At the PBE level, GeZrO$_{3}$ (space group Amm2) shows a lowest optical phonon at the zone centre (negative if imaginary) of -220.0 cm⁻¹. According to r2SCAN, cotunnite (PbCl$_{2}$) (+4.5% biaxial strain in the (001) plane) (remark: doubtful) has a hole mass (harmonic mean over directions) of 3.802 m_e. At the PBEsol level, Ca2Hg3Ge (space group R-3m) (+3% uniaxial strain along [11-20], other dimensions held) shows a density of states within about 0.2 eV of the Fermi level of 0.482 states/eV per atom, an energy relative to the unstrained cell of 8.576 meV/atom and a uniaxial stress, positive in tension of 3.590 GPa. At the PBE0@PBE level, BN (space group P-6m2) shows a computed band gap of 6.42 eV. In experiments on it, the optical gap is 6.04 eV (deep-UV cryogenic micro-photoluminescence of the exciton).